hexagonal WSi2 [P6222], -1% uniaxial strain along [1-100] by MACE-MPA-0 (machine-learned potential) (remark: without LO-TO splitting) -> ω_max(Γ) 431 cm-1 [expt.: WSi2 (I4/mmm): highest zone-centre phonon 450 cm⁻¹ (film, Raman scattering)]
CuAcSeO6 [P312], on the lattice of AcCuTeO6 by HSE06 hybrid DFT (remark: without LO-TO splitting) -> ω_max(Γ) 697 cm-1
AlIn3P3Sb [Pmm2] by vdW-DF2 (remark: without LO-TO splitting) -> ω_max(Γ) 347 cm-1
Ta-Al-W compound Ta4AlW5 [P4/mmm], +1% biaxial strain in the (001) plane, other dimensions held by GGA-PBEsol (remark: without LO-TO splitting) -> ω_max(Γ) 336 cm-1